Within r²SCAN, Ba2AuSbSe4 (space group Pmmm) is found to have a computed Eg of 0.00 eV. Within GGA-PBEsol, Nb3Mo3Al2 (space group R32) (+2% (0001) biaxial strain) is found to have a cell parameter a of 7.264 Å, a c lattice constant of 8.525 Å, a crystallographic density Dx of 7.934 g/cm3, an avg. NN distance rNN of 2.598 Å, a minimum first-shell distance around Mo of 2.534 Å and a first-shell Mo bond distance (max.) of 3.183 Å. paraelectric LiNbO3 (space group R-3c) was studied in GGA-PBEsol, where its mean atomic volume equals 10.6 Å3/atom. Experiment gives LiNbO3 (R-3c) a volume of 10.29 Å³/atom (diffraction). Al2PBi (space group R3m) (+0.75% (11-20) biaxial strain) was studied in GGA-PBE, where its cell parameter a equals 4.217 Å, its c lattice constant equals 20.94 Å, its crystallographic density Dx equals 4.568 g/cm3, its avg. NN distance rNN equals 2.497 Å, its minimum first-shell distance around P equals 2.398 Å and its first-shell P bond distance (max.) equals 2.530 Å. A 2D form of AlCl3 (isotropic in-plane strain of +3%) was studied in GGA-PBEsol (remark: without LO-TO splitting), where its maximum zone-center phonon frequency (no LO-TO splitting) equals 481 cm-1. Within GGA-PBE, In2GaAl3N6 (space group P3m1) is found to have a directionally averaged hole effective mass (harmonic mean) of 0.663 m0. Pd3P (space group Pnma) was studied in r²SCAN, where its mean atomic volume equals 14.7 Å3/atom. In the lab, it shows a volume of 14.35 Å³/atom (diffraction). WMn (space group Pm-3m) was studied in GGA-PBEsol (remark: not the ground state), where its compression modulus equals 290 GPa. 1T-SnSSe was studied in PBE+D3(BJ), where its mean atomic volume equals 24.0 Å3/atom. Within GGA-PBEsol, ordered Cd0.75Zn0.25Te0.5Se0.5 (space group Pm) (-2.25% (001) biaxial strain) is found to have a cell parameter a of 6.960 Å, a lattice parameter b of 4.255 Å, a c lattice constant of 7.746 Å, a crystallographic density Dx of 5.905 g/cm3, an avg. NN distance rNN of 2.567 Å and a minimum first-shell distance around Se of 2.424 Å. Within MACE-MPA-0 (machine-learned potential), MnFeCo6 (space group P4/mmm) is found to have a Hill shear modulus of 63.82 GPa, a modulus of elasticity (Hill average) of 166.9 GPa, an elastic modulus C11 of 183.6 GPa, an elastic modulus C12 of 124.2 GPa, an elastic modulus C13 of 127.1 GPa and an elastic modulus C33 of 174.1 GPa. Within PET-OMAD-S (machine-learned potential), WGeO4 (space group Pnna) (+1% (010) biaxial strain) is found to have a mean atomic volume of 13.2 Å3/atom. Within HSE06@PBE, a sheet of WMoTe4 is found to have an ionization potential of 4.87 eV. Within LAK, CaMgTe4 (space group P21/c) is found to have a mean atomic volume of 34.2 Å3/atom. Within WC, PbCaZr2O6 (space group I-42m) is found to have a computed Eg of 3.23 eV. Within r²SCAN, HfWO4 (space group Pc) is found to have a mean atomic volume of 10.9 Å3/atom. MgGeO2 (space group P4mm) (at a pressure of 6 GPa) was studied in rev-vdW-DF2, where its directionally averaged hole effective mass (harmonic mean) equals 0.834 m0. Within DFT-LDA, In4SbP3 (space group P-43m) (+2.4% biaxial strain in the (001) plane) (remark: without LO-TO splitting) is found to have a maximum zone-center phonon frequency (no LO-TO splitting) of 297 cm-1. Ga3PAs2 (space group I-4m2) was studied in GFN1-xTB (tight binding), where its mean atomic volume equals 23.5 Å3/atom. Cs2S3 (space group Cmc21) was studied in GLLB-SC, where its computed Eg equals 2.93 eV. rock salt GeSe was studied in DFT-LDA, where its Hill shear modulus equals 48.13 GPa, its modulus of elasticity (Hill average) equals 117.0 GPa, its elastic modulus C11 equals 187.2 GPa, its elastic modulus C12 equals 9.12 GPa, its elastic modulus C44 equals 31.06 GPa and its isotropic Poisson ratio (VRH) equals 0.215. Within GFN1-xTB (tight binding), Ga6AlN7 (space group C2/m) (remark: doubtful: it relaxed to a cell whose proportions differ from the given one's by over 8%) is found to have a mean atomic volume of 11.4 Å3/atom. AuAgIn6 (space group R-3m) was studied in PET-OMat-S (machine-learned potential), where its mean atomic volume equals 26.7 Å3/atom. GaAlPSb (space group Pmm2) (on the lattice of GaAlAsSb) was studied in DFT-LDA (remark: doubtful: the gap is so narrow that the bands may be crossed or inverted), where its computed direct gap Eg,dir equals 0.169 eV. Within r²SCAN, Ag6AlBi (space group Pmm2) is found to have a density of electronic states g(E) within roughly 0.2 eV on either side of the Fermi level of 0.271 states/eV per atom. Within SevenNet-0 (machine-learned potential), ZrNbMn (space group Imma) (remark: doubtful: it relaxed to a cell whose proportions differ from the given one's by over 8%; without LO-TO splitting) is found to have a maximum zone-center phonon frequency (no LO-TO splitting) of 199 cm-1. Cd5Hg2SeTe6 (space group Imm2) (+2% (001) biaxial strain) was studied in r²SCAN, where its cell parameter a equals 4.697 Å, its lattice parameter b equals 32.83 Å, its c lattice constant equals 6.304 Å, its crystallographic density Dx equals 6.177 g/cm3, its avg. NN distance rNN equals 2.799 Å and its minimum first-shell distance around Te equals 2.838 Å. Mg (space group Im-3m) was studied in GGA-PBEsol, where its mean atomic volume equals 22.4 Å3/atom. Measurements on Mg (P63/mmc) find a volume of 23.79 Å³/atom (diffraction). ordered PtNiSi0.5Ge1.5 (space group Pm) (-3% (001) biaxial strain) was studied in GGA-PBE, where its density of electronic states g(E) within roughly 0.2 eV on either side of the Fermi level equals 0.390 states/eV per atom, its E_strain equals 19.22 meV/atom and its avg. in-plane stress (+ = tension) equals -6.894 GPa. CdNi2O4 (space group Fd-3m) (spin polarisation off) was studied in r²SCAN (remark: doubtful), where its density of electronic states g(E) within roughly 0.4 eV on either side of the Fermi level equals 0.798 states/eV per atom. Ni4MgGe (space group P-6m2) was studied in PET-OMat-S (machine-learned potential), where its mean atomic volume equals 12.1 Å3/atom. Ti3GeO8 (space group Pm) (-1% axial strain in the [010] direction) was studied in GGA-PBEsol, where its first-shell Ge bond distance (max.) equals 1.899 Å and its average strain perpendicular to the loading direction equals 0.123 %.